Q: What does HSE06 give for NaMgAs [P4/nmm]?
A: The theoretical direct band gap is 1.78 eV and the theoretical band gap in the presence of spin-orbit coupling is 1.69 eV.

Q: What does r2SCAN+rVV10 give for TlHgSbCl6 [P-31c]?
A: The theoretical direct band gap is 2.38 eV and the theoretical band gap in the presence of spin-orbit coupling is 2.36 eV.

Q: What does HSE06 give for K3CeU2Te6 [C2/m]?
A: The theoretical direct band gap is 1.33 eV.

Q: What does HSE06 give for C6H4N3NaO3S [P21/c]?
A: The theoretical direct band gap is 4.34 eV and the theoretical band gap in the presence of spin-orbit coupling is 4.34 eV.

Task: estimate the HSE06 result for CsNiMnCl6 [C2].
Answer: theoretical direct band gap 1.81 eV

Task: estimate the r2SCAN result for Li4TcH6 [C2/c].
Answer: theoretical direct band gap 0.57 eV

Q: What does r2SCAN+U give for Cs2KV3F12 [P-1]?
A: The theoretical direct band gap is 1.72 eV.

Task: estimate the HSE06 result for C14H12O2 [P-1].
Answer: theoretical direct band gap 4.25 eV and theoretical band gap in the presence of spin-orbit coupling 4.19 eV

Task: estimate the HSE06 result for C19H16N2O2 [P-1].
Answer: theoretical direct band gap 3.50 eV and theoretical band gap in the presence of spin-orbit coupling 3.48 eV

Q: What does HSE06 give for KNa2PSe4 [P-42_1c]?
A: The theoretical direct band gap is 2.29 eV and the theoretical band gap in the presence of spin-orbit coupling is 2.26 eV.

Task: estimate the HSE06 result for PtO2 (platinic oxide) [R-3m].
Answer: theoretical direct band gap 3.62 eV, theoretical band gap in the presence of spin-orbit coupling 3.03 eV and theoretical Eg^dir (with SOC) 3.62 eV
Measurements on PtO2 (P-3m1) find a band gap of 1.8 eV (nanostructure, quoted from Jin et al.).

Q: What does HSE06 give for EuVSi2O7 [C2]?
A: The theoretical direct band gap is 1.22 eV.

Q: What does HSE06 give for Tl2MnF8 [P-1]?
A: The theoretical direct band gap is 0.57 eV.

Q: What does HSE06 give for Pb4O2SBr2 [C2/m]?
A: The theoretical direct band gap is 2.44 eV, the theoretical band gap in the presence of spin-orbit coupling is 2.16 eV and the theoretical Eg^dir (with SOC) is 2.18 eV.

Q: What does HSE06 give for LiInSnSe4 [I-4]?
A: The theoretical direct band gap is 2.30 eV, the theoretical band gap in the presence of spin-orbit coupling is 2.19 eV and the theoretical Eg^dir (with SOC) is 2.19 eV.

Task: estimate the HSE06 result for Mg2SbH [P21/m].
Answer: theoretical direct band gap 2.32 eV, theoretical band gap in the presence of spin-orbit coupling 2.15 eV and theoretical Eg^dir (with SOC) 2.23 eV